* Sn2GeSiN4 [Pma2]: PBE0@PBE calculated band gap 1.95 eV
* Al₃Au₃Ni₂(110) surface [#99], d_slab = 4.6 Å: GGA-PBEsol calculated band gap 0.00 eV
* MoSe₄W [#12]: HSE06@PBE calculated band gap 1.23 eV [experiment: Mo0.5W0.5Se2 (monolayer, P63/mmc): optical gap = 1.57 eV (monolayer, 300 K, photoluminescence)]
* Na₄O₈SSe [#22]: r²SCAN+D3(BJ)-ATM calculated band gap 4.64 eV
* Ge₂O₈SiSn [#1]: r²SCAN calculated band gap 4.01 eV
* hexagonal cadmium selenide(10-10) surface, d_slab = 3.7 Å: HSEsol calculated band gap 2.67 eV [experiment: bulk CdSe (P63mc): band gap = 1.7 eV (bulk)]
* SSeSn [#12], two-dimensional crystal, 1 monolayer: r²SCAN+D3(BJ) calculated band gap 1.30 eV [experiment: SSeSn (alloy, P-3m1): band gap = 1.59 eV (nanostructure, diffuse reflectance)]
* Se₄TaZr [#15]: optB88-vdW calculated band gap 0.00 eV
* dicesium trisulfide(100) surface [#36], d_slab = 7.6 Å: r²SCAN calculated band gap 2.06 eV
* wurtzite aluminum nitride: vdW-DF-C09 calculated band gap 4.20 eV [experiment: band gap = 6.2 eV (2H, 300 K)]
* α-quartz germanium dioxide(0001) surface, d_slab = 9.5 Å: AM05 calculated band gap 3.32 eV [experiment: bulk GeO2 (hexagonal, quartz type, P3121): band gap = 6.6 eV]
* zinc blende cadmium sulfide: r²SCAN calculated band gap 1.53 eV [experiment: band gap = 2.42 eV (sphalerite, 298 K)]
* Mg₃O₅Zn₂(100) surface [#12], d_slab = 4.3 Å: GGA-PBEsol (remark: doubtful: the gap is so narrow that the bands may be crossed or inverted) calculated band gap 0.12 eV
* ZnWO4, (001) film, about 7 Å thick: HSE calculated band gap 3.45 eV
* cesium chloride, thin film exposing the (110) face, ≈14 Å thick, Cl → I substitution at the outermost Cl sites: PBE0+D3(BJ)-ATM calculated band gap 5.05 eV
* AsGaInSb [#156]: B3LYP calculated band gap 0.63 eV
* Al₅As₃PSb(010) surface [#44], d_slab = 6.1 Å: HSEsol (remark: doubtful: the cell's symmetry or starting geometry may have kept it from a lower structure) calculated band gap 0.42 eV
* La2Zn6Ge3 [P-62m]: vdW-DF2 calculated band gap 0.00 eV
* wurtzite CdTe [P63mc], (10-10) surface, 4.0 Å film: PBE0@PBE calculated band gap 3.09 eV [experiment: CdTe (P63mc): band gap = 1.47 eV (film, UV-Vis absorption)]
* As₂BaNi₂ [#12]: optB88-vdW calculated band gap 0.00 eV [experiment: band gap = 0 eV (a metal, no gap)]
* antimony selenide [#62], two-dimensional crystal, number of layers: 2: HSE06@PBE calculated band gap 1.20 eV [experiment: bulk Sb2Se3 (orthorhombic, Pnma): band gap = 1.2 eV (0 K, approximate)]
* α-cristobalite silica [#92]: HSE calculated band gap 7.36 eV [experiment: SiO2 (phase not stated): band gap = 9.0 eV (indirect)]
* NbO₄Ti, thin film exposing the (100) face, ~10 Å thick ({110} of the parent tetragonal lattice), outermost O replaced by Se: GGA-PBEsol calculated band gap 0.00 eV
* TaW, (100) film, about 10 Å thick, with Ti for the outermost Ta: LDA calculated band gap 0.00 eV